Computed values

formula; space group; case; method; result; measured
BaCa(CO3)2 (barium calcium carbonate); C2; -; HSE06; calculated direct band gap 6.81 eV; -
Ba3NiFe2O9; P63/mmc; -; r2SCAN; "maximum on-site magnetic moment 2.34 μ_B; μ_0M 0.00 T; energetic preference for ferromagnetism over the lowest-lying alternative ordering -9 meV per magnetic atom"; -
RuV2B2; P4/mbm; -; r2SCAN; magnetic moment 0.14 μ_B/atom; -
GaInZnS4; R3m; -; r2SCAN+rVV10; magnetic moment 0.00 μ_B/atom; -
SrCaGd2O5; Cmcm; -; PBE; "maximum on-site magnetic moment 6.76 μ_B; μ_0M 0.00 T; energetic preference for ferromagnetism over the lowest-lying alternative ordering -4.8 meV per magnetic atom"; -
Bi2S2BrCl; Pmm2; -; HSE06; calculated VBM–CBM gap 2.09 eV; -
antifluorite disodium sulfide; Fm-3m; -; r2SCAN; "crystallographic density D_x 1.88 g/cm3; decomposition energy (negative if stable) -602 meV per atom; cohesive energy 2.98 eV per atom"; density = 1.86 g/cm³ (printed as specific gravity), cohesive energy = 204.7 kcal/mol (experimental atomization energy per formula unit)
double perovskite IrNiSr2O6; P21/c; -; r2SCAN+U; "crystallographic density D_x 7.12 g/cm3; decomposition energy (negative if stable) -40 meV per atom"; -
La5Sn3; P63/mcm; -; r2SCAN+rVV10; formation energy -0.84 eV per atom; -
VCsOF3; Pbam; -; r2SCAN+U; atomic volume 17.2 Å3/atom; volume = 17.16 Å³/atom (150 K, diffraction)
BeMg3Se4; P-43m; -; HSE06; magnetic moment 0.00 μ_B/atom; -
Rh3MnC; Pm-3m; -; r2SCAN; "crystallographic density D_x 9.55 g/cm3; decomposition energy (negative if stable) 54 meV per atom; cohesive energy 5.56 eV per atom; total DOS at the Fermi energy 0.40 per eV per atom"; -
HfLi2I6; R3; -; r2SCAN+rVV10; "crystallographic density D_x 5.18 g/cm3; cohesive energy 3.25 eV per atom"; -
S2O3Cl3; C2; -; r2SCAN+D4; formation energy -0.65 eV per atom; -
Tl4BaSBr4; I4/m; -; r2SCAN; atomic volume 36.8 Å3/atom; -
Ti3InB4; P-6m2; -; PBE; "crystallographic density D_x 5.53 g/cm3; decomposition energy (negative if stable) 7 meV per atom; cohesive energy 6.25 eV per atom; total DOS at the Fermi energy 0.29 per eV per atom"; -
Hf3N4 (trihafnium tetranitride); R-3; -; PBE; formation energy -1.17 eV per atom; -
Co4FeMnP2; P4/nmm; -; r2SCAN; atomic volume 11.1 Å3/atom; -
HSi3O5F; Ama2; -; r2SCAN; formation energy -2.66 eV per atom; -
beta-CrPO4; Cmcm; -; r2SCAN; "crystallographic density D_x 3.95 g/cm3; cohesive energy 5.46 eV per atom"; -
Sn2Rb2O3; R-3m; start: HSE06; GW (G0W0 from HSE06); calculated VBM–CBM gap 2.62 eV; -
FePdP; Pnma; j: 0.41, double counting: fixed, kelvin: 600; PBEsol+DMFT at 600 K with J = 0.41 eV and a fixed double counting; DMFT magnetic-ion character of the band-edge states (lesser of the two edge values, 0 if there is no gap or a broad band defines it) 0.0 %; -
YMg2Co2; Cmcm; -; r2SCAN; formation energy -0.08 eV per atom; -
(As4S4)(SI2); P1; -; r2SCAN+D4; formation energy -0.05 eV per atom; -